Measurements on unstrained HfN (cubic, Fm-3m) find a = 4.53 Å (298 K) and a density of 13.9 g/cm³. According to DFT (r2SCAN), rock-salt HfN in Fm-3m (+2% biaxial strain in the (111) plane) has a lattice constant a of 4.562 Å, a density of 13.48 g/cm³, a mean distance to the nearest neighbour of 2.281 Å, a shortest distance from Hf to its first shell of neighbours of 2.281 Å, a longest distance from Hf to its first shell of neighbours of 2.281 Å and a strain normal to the (111) plane of -1.604 %.
At the hybrid DFT (HSE06) level, InAlRaTe<sub>4</sub> in I222 (-2.4% uniaxial strain parallel to [100]) shows a lattice constant a of 6.790 Å, a lattice constant b of 8.797 Å, a lattice constant c of 8.956 Å, a density of 5.452 g/cm³, a mean distance to the nearest neighbour of 2.810 Å and a shortest distance from Ra to its first shell of neighbours of 3.705 Å.
According to DFT (r2SCAN), Mg3ZnO4 in Imm2 (at 12 GPa) has a lattice constant a of 3.401 Å, a lattice constant b of 8.262 Å, a lattice constant c of 5.855 Å, a density of 4.083 g/cm³, a mean distance to the nearest neighbour of 1.955 Å and a shortest distance from Zn to its first shell of neighbours of 1.958 Å.
As measured, AuAl (monoclinic B31, P21/m) has a density of 10.7 g/cm³. At the DFT (r2SCAN) level, AuAl in P4/nmm shows a lattice constant a of 3.566 Å, a lattice constant c of 5.261 Å, a density of 11.12 g/cm³ and a mean distance to the nearest neighbour of 2.567 Å.
According to r²SCAN+D3(BJ), Cu<sub>2</sub>TeCl<sub>6</sub> in R-3 has a lattice constant a of 6.425 Å, a lattice constant c of 17.91 Å, a density of 3.637 g/cm³ and a mean distance to the nearest neighbour of 2.252 Å.
At the DFT (r2SCAN) level, HfInSe2 in R-3m shows a lattice constant a of 3.682 Å, a lattice constant c of 28.31 Å, a density of 6.761 g/cm³ and a mean distance to the nearest neighbour of 2.776 Å.
Experiment gives Mg2C3 (C2/m) a = 4.831, b = 4.7 Å (synchrotron powder X-ray diffraction, on the paper's own axes). Experiment gives unstrained Mg2C3 (β, monoclinic, C2/m) a density of 2.58 g/cm³. According to hybrid DFT (HSE06), Mg<sub>2</sub>C<sub>3</sub> in C2/m (+1.5% (100) biaxial strain) has a lattice constant a of 4.720 Å, a lattice constant b of 4.736 Å, a lattice constant c of 5.082 Å, a density of 2.560 g/cm³, a mean distance to the nearest neighbour of 1.686 Å and a shortest distance from C to its first shell of neighbours of 1.320 Å.
At the DFT-PBEsol level, Co<sub>2</sub>Ti<sub>2</sub>Dy in I4/mmm shows a lattice constant a of 4.087 Å, a lattice constant c of 9.739 Å, a density of 7.677 g/cm³, a mean distance to the nearest neighbour of 2.492 Å, a shortest distance from Co to its first shell of neighbours of 2.251 Å and a longest distance from Co to its first shell of neighbours of 2.427 Å.